Compound	Symmetry	System	Method	Result	observed
monoclinic Cu2GeS3	Cc	-	B3LYP	cell length a 6.578 Å; b lattice parameter 11.520 Å; unit-cell parameter c 6.571 Å; β angle 108.44 deg	a = 5.3 Å (on the paper's own axes)
beta-gallium(III) oxide	#12	-	revTPSS	cell length a 12.320 Å; b lattice parameter 3.066 Å; unit-cell parameter c 5.854 Å; β angle 103.81 deg	a = 12.214, b = 3.037, c = 5.798 Å (beta (monoclinic), on the paper's own axes)
Bi7F11O5	#5	-	MS2	cell length a 13.465 Å; b lattice parameter 5.548 Å; unit-cell parameter c 9.170 Å; β angle 95.72 deg	a = 13.524, b = 5.529, c = 9.189 Å (293 K, powder X-ray diffraction, on the paper's own axes)
rock-salt SmTe	Fm-3m	4f electrons in the valence	HSEsol	cell length a 6.548 Å	a = 6.595 Å
PbPd3	#221	-	HSE	cell length a 4.065 Å	a = 4.02 Å (synthetic)
Ba3Bi2O9Te	#165	-	DFT-LDA	cell length a 6.138 Å; unit-cell parameter c 14.494 Å	a = 6.183, c = 14.864 Å (diffraction)
Au2Ti	#139	-	GGA-PBE	cell length a 3.463 Å; unit-cell parameter c 8.615 Å	a = 3.419, c = 8.514 Å (C11b)
CdSe4SnTl2	#121	-	GGA-PBE	cell length a 8.261 Å; unit-cell parameter c 6.994 Å	a = 8.049, c = 6.857 Å (polycrystal, powder X-ray diffraction)
iridarsenite (IrAs2)	P21/c	-	rVV10	cell length a 6.208 Å; b lattice parameter 6.218 Å; unit-cell parameter c 6.312 Å; β angle 112.89 deg	a = 6.055, b = 6.072, c = 6.159 Å (powder, on the paper's own axes)
δ-aluminium oxyhydroxide	#31	-	GGA-PBEsol	cell length a 2.841 Å; b lattice parameter 4.198 Å; unit-cell parameter c 4.709 Å	a = 2.83 Å (single crystal, 295 K, single-crystal X-ray diffraction, on the paper's own axes)
Fe2B2O5	P-1	-	rev-vdW-DF2	cell length a 3.104 Å; b lattice parameter 6.483 Å; unit-cell parameter c 8.877 Å; lattice angle α 102.67 deg; β angle 88.10 deg; unit-cell parameter γ 94.58 deg	a = 3.231, b = 6.157, c = 9.355 Å (single crystal, single-crystal diffraction, on the paper's own axes)
calciotantite (CaO11Ta4)	-	-	DFT-LDA	cell length a 6.150 Å; unit-cell parameter c 12.226 Å	a = 6.23, c = 12.22 Å (calciotantite)
NdScO3	Pnma	-	SCAN	cell length a 5.777 Å; b lattice parameter 8.007 Å; unit-cell parameter c 5.568 Å	a = 5.776, b = 8.003, c = 5.576 Å (orthorhombic perovskite, Pnma setting, powder X-ray diffraction, on the paper's own axes)
barium gadolinium niobate double perovskite	#87	-	revPBE+D3	cell length a 5.981 Å; unit-cell parameter c 8.579 Å	a = 5.999, c = 8.52 Å (diffraction)
rock-salt dysprosium arsenide	-	-	revPBE+D3	cell length a 5.717 Å	a = 5.789 Å (NaCl structure)
CrF2	P21/c	-	revPBE	cell length a 3.952 Å; b lattice parameter 4.786 Å; unit-cell parameter c 5.558 Å; β angle 118.70 deg	a = 3.505 Å (diffraction cell quoted from ICSD 31827, on the paper's own axes)